Computed values

With HSE06 hybrid DFT, we obtain for Y3Ni3Mg2N2 (R-3m) a density of states within about 0.4 eV of the Fermi level of 0.334 states/eV per atom.
With MACE-MPA-0 (machine-learned potential), we obtain for GaAs (No. 194) (constrained to the AlAs lattice) a shear modulus (Hill average) of 28.68 GPa, a Young's modulus (Hill average) of 78.53 GPa, an elastic constant C11 of 121.7 GPa, an elastic constant C12 of 83.35 GPa, an elastic constant C13 of 82.41 GPa and an elastic constant C33 of 170.4 GPa. When unstrained GaAs (F-43m) is measured, the shear modulus is 46.6 GPa. When unstrained GaAs (zincblende, F-43m) is measured, the Young's modulus is 120 GPa.
With GGA-PBEsol, we obtain for LuAg2O4 (No. 88) (constrained to the LuCu2O4 lattice) a calculated band gap of 0.00 eV.
Calculations on Fe3CoMn2 (No. 12) (biaxially strained by -0.8% in the (001) plane) with GGA-PBEsol (remark: doubtful) yield a lattice constant a of 7.732 Å, a lattice constant b of 3.407 Å, a lattice constant c of 4.919 Å, a density of 9.089 g/cm³, a mean distance to the nearest neighbour of 2.416 Å and a shortest distance from Fe to its first shell of neighbours of 2.421 Å.